Calculated properties

Formula  Space group  System  Theory  Result  measured
Sn₂CaTe₃  P3̄m1  -  PBEsol  median of the energy distribution of optical transitions 2.417 eV  -
wolframite-type TaGaO₄  P2/c  (001) in-plane biaxial strain of +3%  mBJ  calculated band-gap energy 5.01 eV  unstrained TaGaO4 (P2/c): band gap 4.61 eV (powder, diffuse reflectance)